DFT results

- MoPO₄ (Cmcm), at 15 GPa: MACE-MPA-0 (machine-learned potential) (remark: not the ground state) volume 11.1 Å³/atom
- TiIrRhGa (I4̄m2): DFT (PBEsol) volume 14.0 Å³/atom
- La4AsSe7 (P-4m2): SG4 volume 24.4 Å³/atom
- Ga₅Al₂As₅Sb₂ (R3m), uniaxially strained by +4.5% along [0001]: DFT (PBEsol) volume 25.2 Å³/atom
- NbV₂Se₄Te₂ (P3m1): rev-vdW-DF2 volume 22.8 Å³/atom
- Zr₄Ru₂NiGa (R3̄m): DFT (PBEsol) volume 17.1 Å³/atom
- ZrPd₂In (Fm3̄m): DFT (PBEsol) volume 17.4 Å³/atom
- ScZrBi (I4/mmm), -3% (110) biaxial strain: DFT (r2SCAN) volume 23.4 Å³/atom
- ZrSnS4 (P-4m2): DFT (PBEsol) volume 23.0 Å³/atom
- ScNi₂Cd (Fm3̄m): DFT (r2SCAN) volume 15.0 Å³/atom
- CaCoS2O8 (C2/m), +1% uniaxial strain along [100]: DFT (PBEsol) volume 12.3 Å³/atom
- TiPt₄S₃Se₇ (P3m1): r²SCAN+D3(BJ) volume 20.6 Å³/atom
- EuMg₂Au₂ (I4/mmm): DFT (r2SCAN) volume 22.8 Å³/atom
- VRhAu (I4mm): DFT (PBEsol) volume 14.6 Å³/atom
- GeBi₂Te₄ (R3̄m), +2% (101̄0) biaxial strain: r²SCAN+rVV10 volume 33.5 Å³/atom; vs observed: unstrained GeBi2Te4 (R-3m): volume = 29.61 Å³/atom (diffraction)
- Co2Pt2Ni7 (C2/m): EAM (force field) volume 11.4 Å³/atom
- LaTeSe₂O (P4/nmm), +0.75% (001) biaxial strain: DFT (r2SCAN) volume 24.2 Å³/atom
- Zn₂SeTe (R3m), R3m site ordering, fraction of unlike pairs = 50%: hybrid DFT (HSE06) volume 26.0 Å³/atom
- Zn2GeO4 (R-3): DFT (r2SCAN) volume 13.3 Å³/atom; vs observed: volume = 13.41 Å³/atom (diffraction)
- AuHg₂AlSe₄ (I4̄2m): DFT (r2SCAN) volume 26.8 Å³/atom
- CdCr₂Te₄ (Fd3̄m): DFT (PBEsol) volume 27.1 Å³/atom
- Ca₄Bi₂O (I4/mmm), uniaxially strained by +1% along [100]: PET-MAD-S 1.6 (machine-learned potential) volume 26.5 Å³/atom
- MgLa₂C₂ (I4/mmm): DFT (r2SCAN) volume 21.6 Å³/atom
- LiFeO2 (I41/amd), spins parallel: DFT (r2SCAN) (remark: doubtful) volume 8.9 Å³/atom
- Ir₂PbGa₂ (P6₃/mmc): hybrid DFT (HSE06) volume 18.4 Å³/atom
- PuSb (Fm3̄m): MS1 volume 29.4 Å³/atom; vs observed: volume = 30.15 Å³/atom (diffraction)
- CrAu₃ (Pm3̄m), +1% (001) biaxial strain: DFT (r2SCAN) volume 17.2 Å³/atom
- Y4Hf3Ge3O18 (Cm): DFT (r2SCAN) volume 12.5 Å³/atom
- Pb₄Zn₂Se₃Te₃ (C2/m): SOGGA volume 27.0 Å³/atom
- BaHfN2 (P4/nmm): hybrid DFT (HSE06) volume 17.7 Å³/atom
- α-ThSi2-type LaSi₂ (I4₁/amd): DFT (r2SCAN) volume 21.8 Å³/atom
- La4SnPbO10 (P2/m), +3% uniaxial strain along [010]: DFT (PBEsol) volume 13.8 Å³/atom